Compound & Space group & Case & Theory & Volume [Å³ per atom] & expt. \\
\hline
C3Si5 & Pmm2 & - & PET-OMat-S (machine-learned potential) & 13.1 & - \\
rhombohedral TaSiC2 & R3m & - & PET-OMat-S (machine-learned potential) & 12.4 & - \\
trigonal NbW3S7Se & P3m1 & +1% uniaxial deformation along [1-100] & GFN1-xTB (tight binding) & 17.2 & - \\
rhombohedral GaP & R-3m & under biaxial strain of -0.8% in the (10-10) plane & GFN1-xTB (tight binding) & 23.3 & unstrained GaP (F-43m): volume = 20.24 Å³/atom (diffraction) \\
hexagonal InGaS2 & P-6m2 & under biaxial strain of +4.5% in the (0001) plane & r²SCAN+rVV10 & 25.3 & - \\
monoclinic ZnSn2GeO4 & Cm & - & SevenNet-l3i5 (machine-learned potential) & 18.8 & - \\
trigonal Ta3Mo3C4 & P3m1 & under biaxial strain of +0.8% in the (0001) plane & DFT-PBE & 12.5 & - \\
rhombohedral KLiTa2O6 & R32 & - & SevenNet-l3i5 (machine-learned potential) & 12.4 & - \\